{"formula": "bismuth tungstate", "sg": "Pca21", "xc": "r²SCAN+rVV10", "magnetic moment per atom [μB/atom]": 0.00}
{"formula": "YMn2GeSi", "sg": "I4mm", "xc": "r2SCAN meta-GGA", "enthalpy of formation [eV/atom]": -0.60}
{"formula": "HeCa3Al2O6", "sg": "I4/mmm", "xc": "an estimate of Ce³⁺'s light (r²SCAN+U ΔSCF and a learned potential's force constants, scaled to measurement)", "predicted energy of the 5d–4f luminescence of Ce³⁺ [eV]": 2.35}
{"formula": "ScHf", "sg": "P-6m2", "xc": "GGA-PBEsol", "enthalpy of formation [eV/atom]": 0.01}
{"formula": "8H-silicon carbide", "sg": "P63mc", "case": "Cr atom occupying a Si lattice site (Cr_Si)", "xc": "the study of a defect (r²SCAN, along one configuration coordinate)", "FWHM of the defect emission band at room temperature [eV]": 0.42, "defect electron-phonon coupling strength (Huang-Rhys S)": 3.2}
{"formula": "ZnSr2S3", "sg": "Pnma", "xc": "r²SCAN+rVV10", "mass density [g/cc]": 4.00, "decomposition energy (negative if stable) [meV atom⁻¹]": 28, "E_coh [eV/atom]": 4.42}
{"formula": "In2Cd2O5", "sg": "R3m", "xc": "r2SCAN meta-GGA", "enthalpy of formation [eV/atom]": -1.50}
{"formula": "Lu2CaSe4", "sg": "Pnma", "xc": "derived from HSE06, and from the study of doping limits (r²SCAN, against HSE06's band edges)", "energy difference between the n-type and p-type doping limits [eV]": 2.19}
{"formula": "ordered InAs0.5P0.5", "sg": "I-42d", "xc": "HSE06+D3", "enthalpy of formation [eV/atom]": -0.29}
{"formula": "MnNi2", "sg": "Cmmm", "case": "(311) surface", "xc": "r2SCAN meta-GGA", "non-dissociative H2O adsorption energy with the r2SCAN functional [eV]": -0.55}
{"formula": "GaMg2CuSe4", "sg": "I-42m", "xc": "r2SCAN meta-GGA", "clamped-ion permittivity ε_∞ computed with the r2SCAN functional": 6.13}
{"formula": "Hf5Ti3N", "sg": "P63/mcm", "case": "no spin", "xc": "r2SCAN meta-GGA", "volume [A^3/atom]": 18.4}
{"formula": "OsV3Ta2", "sg": "P63/mmc", "xc": "r2SCAN meta-GGA", "shear elastic modulus [GPa]": 97, "Young's modulus [GPa]": 258}
{"formula": "AgHf2N", "sg": "P63/mmc", "xc": "r2SCAN meta-GGA", "shear elastic modulus [GPa]": 63, "Young's modulus [GPa]": 167}
{"formula": "SnLa2CaO6", "sg": "R-3", "xc": "r2SCAN meta-GGA", "mass density [g/cc]": 6.11, "decomposition energy (negative if stable) [meV atom⁻¹]": 32, "E_coh [eV/atom]": 6.10}
{"formula": "BiRhLi", "sg": "P4/nmm", "xc": "r2SCAN meta-GGA", "volume [A^3/atom]": 19.3}